At the HSE06 level, Ru2RhAl3 [P-3m1, No. 164] shows a mean density of states in a window of roughly ±0.2 eV centred on EF of 0.280 states/eV per atom.
At the PBEsol level, the AgCu9(100) surface [Cmmm, No. 65] (t_film = 3.6 Å) shows a work function φ of 4.75 eV.
According to HSE06, substitutional Ge on the Al site in Ta3Ru4Al [P4/mmm, No. 123] (site fraction 1/4) has an energy of substitution of 1.30 eV.
According to PBEsol, LaPdAuAg [R3m] has a cell volume per atom of 21.5 Å³ per atom.
At the PBEsol level, the (100) surface of LaGa2Al4 [Cmmm] (6.3 Å film) shows a surface energy per unit area of 0.99 J/m2.
At the r2SCAN+D3(BJ)-ATM level, a 2D slab of GeSbTe3 [R-3, No. 148] (number of layers: 2) shows an E_vac − E_CBM of 4.20 eV.
At the PBEsol level, the Ca2Mn2P2N(010) surface [C2/m, No. 12] (t_film = 9.2 Å) shows a work function φ of 3.86 eV.
According to r2SCAN, a neutral Ga monovacancy (site 4 of 6) in Ga6NPAs4 [Cm, No. 8] (36-atom simulation cell, with respect to the elemental phases) has a ΔEf of 3.63 eV.
According to MS1, the Co2Ni(100) surface [I4/mmm, No. 139] (t_film = 6.1 Å) has a work function φ of 4.36 eV.
At the HSEsol+SOC level, the Y2ZrP3(100) surface [I4/mmm, No. 139] (t_film = 7.7 Å) shows a theoretical energy gap of 0.00 eV.
At the r2SCAN+D3(BJ)-ATM level, Li3AcAsP [C2/m] shows a cell volume per atom of 19.5 Å³ per atom.
According to CAM-B3LYP, GaAl2P3 [P63mc, No. 186] has a theoretical max. energy gap near EF of 5.123 eV and a theoretical HOMO-LUMO gap of 5.123 eV.
According to PBEsol+D3, the MgCd2S2Te(11-20) surface [P3m1, No. 156] (t_film = 10.6 Å) has an E_vac − E_CBM of 3.78 eV.
At the r2SCAN level, Fe6CoPd3Ni2 [P4mm, No. 99] shows a bulk elastic modulus of 182 GPa.
According to BEEF-vdW, Ca2LaIn9 [P4/mmm] has a mean density of states in a window of roughly ±0.4 eV centred on EF of 0.527 states/eV per atom.
According to r2SCAN, Cu10In5B5As2S18 [P1, No. 1] (far configuration) has a cell length a of 9.726 Å, a b-axis lattice constant of 9.756 Å, a unit-cell edge length c of 9.791 Å and a minimum As–As separation of 5.204 Å.
At the BEEF-vdW level, a neutral Sr monovacancy in Sr2PtZn3Ga4 [P-4m2, No. 115] (30-atom simulation cell, with respect to the elemental phases) (remark: doubtful: it includes the strain energy of another functional's geometry) shows a ΔEf of 2.76 eV.
Experimentally, In2O3 (Ia-3) has a band gap of 2.62 eV (single crystal, indirect forbidden transition, optical absorption). At the r2SCAN+D3(BJ) level, indium oxide [P63/mmc, No. 194] shows a theoretical energy gap of 1.29 eV.
According to PBEsol, substitutional N on the S site in MgCu2SiS2Se2 [C2, No. 5] (site fraction 1/8) has an energy of substitution of 1.33 eV.
According to HSE06, substitutional Ag on the Rh site in cubic Laves phase LaRh2 (site fraction 1/16) (remark: doubtful: the average over energy may be far from the value at the Fermi level itself, and can even change the other way) has a mean density of states in a window of roughly ±0.4 eV centred on EF of 0.433 states/eV per atom.
At the LDA level, CaGaI3 [C2/m, No. 12] (remark: doubtful) shows a conduction-band effective mass of 0.44 m0.
At the PBEsol level, a neutral Ir interstitial in SrNbIr2Al [I-4m2] (25-atom cell, from the pure elements) shows a ΔEf of 1.74 eV.
At the rev-vdW-DF2 level, InAlS2Se [Cmc21, No. 36] shows a conduction-band effective mass of 0.21 m0.
At the r2SCAN level, Ta2Nb3V2N7 [P3m1, No. 156] shows a cell length a of 2.900 Å and a unit-cell edge length c of 19.69 Å.
At the MACE-MPA-0 (machine-learned potential) level, TaNbCo2 [P21/m] shows a bulk elastic modulus of 214 GPa.
According to LAK, CsKPdH6 [F-43m] has a cell volume per atom of 18.2 Å³ per atom.
At the HSE12s level, the BeZn4S3Te2(11-20) surface [R3m, No. 160] (t_film = 7.9 Å) shows an E_vac − E_CBM of 3.06 eV.
According to vdW-DF-C09, the V8Au(101) surface [I4/mmm, No. 139] (t_film = 11.6 Å) (remark: doubtful: it includes the strain energy of another functional's geometry) has a surface energy per unit area of 3.10 J/m2.
At the r2SCAN level, substitutional Ta on the Fe site in L12 Fe3Ge (site fraction 1/24) shows a mean density of states in a window of roughly ±0.4 eV centred on EF of 0.444 states/eV per atom, a spin polarization P close to the Fermi level of -9.71 %, a net spin magnetisation per cell of 59.88 μ_B and a largest on-site spin moment of 2.829 μ_B.
Experimentally, Co2B (I4/mcm) has a net moment of 0.54 μB/atom (at a low temperature, by magnetometry, on a single crystal). According to HISS, Co2B [I4/mmm] has a magnetic moment per atom of 1.38 Bohr magnetons per atom.
At the PBEsol+D3(BJ) level, the (10-10) surface of Cs3F2Cl [P-3m1] (15.2 Å film) shows an ionization potential (IP) of 4.99 eV.
According to r2SCAN, the TiVO4(010) surface [P21/m, No. 11] (t_film = 5.5 Å) has a surface energy per unit area of 0.34 J/m2.